DFT results

NiIr2Se4 (space group C2/m) by HSE06 → density of states within about 0.2 eV of the Fermi level 0.454 states/eV per atom
Fe6CN2 (space group P-31m, #162), at 20 GPa by PBEsol → volume 8.4 Å³/atom
PtAl5 (space group P-3m1), on the lattice of NiAl5 by HSE06 → density of states within about 0.2 eV of the Fermi level 0.282 states/eV per atom
In3Al3N2As4 (space group P3m1, #156) by optB88-vdW → density of states within about 0.4 eV of the Fermi level 0.108 states/eV per atom
Nb6Re7 (space group R-3m, #166) by OFR2 → calculated band gap 0.00 eV
Ga2B3N3P2 (space group I-4m2, #119), at 3 GPa by SevenNet-l3i5 (machine-learned potential) → volume 9.7 Å³/atom
Sr2Y2O5 (space group P4/mmm, #123) by r²SCAN → energy of formation -3.30 eV/atom
tetragonal TiRh, +1% biaxial strain in the (001) plane by PBEsol → volume 14.5 Å³/atom; vs measured: unstrained TiRh (P4/mmm): volume 14.95 Å³/atom (diffraction)
ZrCo6P4 (space group P-6m2, #187) by r²SCAN → density 7.623 g/cm³, mean distance to the nearest neighbour 2.241 Å, lattice constant a 6.441 Å, lattice constant c 3.448 Å, mean distance from the Co site to its first shell of neighbours 2.493 Å
CdSnSTe (space group Cm, #8) by PBEsol → lattice constant a 14.20 Å, lattice constant b 8.303 Å, lattice constant c 8.249 Å, density 6.476 g/cm³, mean distance to the nearest neighbour 2.821 Å, β of the conventional cell 124.5 °
Sr4PBiS (space group I4mm, #107), at 3 GPa by HSE06 → mean electron mass 0.14 m_e
Ca2MgCu4Ga3 (space group P-4m2, #115) by r2SCAN+SOC → energy of formation -0.29 eV/atom
In4AlSb4As (space group R3m) by MACE-MPA-0 (machine-learned potential) → lowest optical phonon at the zone centre (negative if imaginary) 26.39 cm⁻¹
Cu3AsSe4 (space group Pm, #6) by r²SCAN → mean distance from the Se site to its 4 nearest neighbours 2.422 Å
Ca4NiAg3 (space group Pmm2, #25) by PET-OMat-S (machine-learned potential) → volume 25.9 Å³/atom
Sn3PbTe4 (space group Pm-3m, #221), at 1.5 GPa by r²SCAN → volume 32.0 Å³/atom